{"formula": "V5Ge3", "sg": "I4/mcm", "xc": "revTPSS", "E_f [eV/atom]": -0.49, "experiment": "formation enthalpy = -331.8 kJ/mol (tetragonal, 298 K)"}
{"formula": "2H-WSe2", "sg": "P63/mmc", "xc": "r²SCAN+rVV10, harmonic", "remark": "without LO-TO splitting", "highest Γ-point phonon frequency [cm⁻¹]": 310, "experiment": "highest zone-centre phonon = 310 cm⁻¹ (resonant Raman scattering)"}
{"formula": "CrP4", "sg": "C2/c", "xc": "r2SCAN", "cohesive energy E_coh [eV/atom]": 3.72}
{"formula": "cubic BN", "xc": "BLYP", "remark": "without LO-TO splitting", "highest Γ-point phonon frequency [cm⁻¹]": 1000, "experiment": "highest zone-centre phonon = 1055 cm⁻¹ (zinc blende, UV Raman)"}
{"formula": "orthorhombic Cr3C2", "xc": "MS2", "spin contribution to the Cr magnetic moment [μ_B]": 1.31, "spin contribution to the C magnetic moment [μ_B]": 0.07}
{"formula": "PrScO3", "sg": "Pnma", "xc": "PBE+D3", "static dielectric constant κ": 25.6, "experiment": "PrScO3 (Pnma): static permittivity = 29 (film, along b, microwave microscopy)"}
{"formula": "bromellite (BeO)", "xc": "PBE0", "average volume per atom [Å³ per atom]": 6.8, "experiment": "volume = 6.90 Å³/atom (diffraction)"}
{"formula": "YbP", "sg": "Fm-3m", "xc": "optB88-vdW", "net magnetic moment μ [μB per atom]": 0.00}
{"formula": "AgGaTe2", "sg": "I-42d", "xc": "revPBE+D3", "average volume per atom [Å³ per atom]": 29.7, "experiment": "volume = 29.51 Å³/atom (diffraction)"}
{"formula": "rock-salt RbBr", "sg": "Fm-3m", "xc": "HSE06", "optical permittivity ε_opt": 2.36, "experiment": "electronic permittivity = 2.34 (NaCl type)"}
{"formula": "rhombohedral TiF3", "sg": "R-3c", "xc": "r2SCAN", "net magnetic moment μ [μB per atom]": 0.25}
{"formula": "monoclinic WO2", "sg": "P21/c", "xc": "MS2", "average volume per atom [Å³ per atom]": 11.0, "experiment": "volume = 11.09 Å³/atom (diffraction)"}
{"formula": "tetragonal V5Si3", "xc": "optB88-vdW", "E_f [eV/atom]": -0.50, "experiment": "formation enthalpy = -395 kJ/mol"}
{"formula": "RhSi", "sg": "P21/c", "xc": "B3LYP", "computed electronic band gap [eV]": 0.08}
{"formula": "Sr3Cr2O8", "sg": "R-3m", "xc": "HSE06", "computed electronic band gap [eV]": 2.30}
{"formula": "rock-salt RbF", "sg": "Fm-3m", "xc": "BLYP", "computed smallest direct gap [eV]": 5.45, "experiment": "band gap = 10.5 eV (rocksalt, 80 K, direct, Γ15(3/2)-Γ1 interband threshold, optical absorption)"}
{"formula": "YGa2", "sg": "P6/mmm", "xc": "vdW-DF3-opt2", "average volume per atom [Å³ per atom]": 20.6, "experiment": "volume = 21.05 Å³/atom (diffraction)"}
{"formula": "A15 Ti3Ir", "sg": "Pm-3n", "xc": "r²SCAN+D4", "spin contribution to the Ti magnetic moment [μ_B]": 0.34}
{"formula": "Pb3O4", "sg": "P42/mbc", "xc": "PBEsol", "E_f [eV/atom]": -1.05, "experiment": "formation enthalpy = -734.7 kJ/mol (tetragonal, 298 K)"}
{"formula": "celestine (SrSO4)", "sg": "Pnma", "xc": "LDA", "average volume per atom [Å³ per atom]": 12.1, "experiment": "volume = 12.83 Å³/atom (diffraction)"}
{"formula": "CdSb-type ZnAs", "xc": "PBEsol", "E_f [eV/atom]": -0.11}
{"formula": "marcasite-type OsSb2", "xc": "HSE06", "E_f [eV/atom]": -0.16, "experiment": "formation enthalpy = -22.2 kJ/mol (powder, high-temperature direct synthesis calorimetry)"}
{"formula": "tetragonal Heusler Rh2FeSn", "xc": "BLYP", "spin contribution to the Rh magnetic moment [μ_B]": 0.40, "spin contribution to the Fe magnetic moment [μ_B]": 3.14}
{"formula": "BaCrO4", "sg": "Pnma", "xc": "optB88-vdW", "B_0 [GPa]": 55, "experiment": "bulk modulus = 53 GPa"}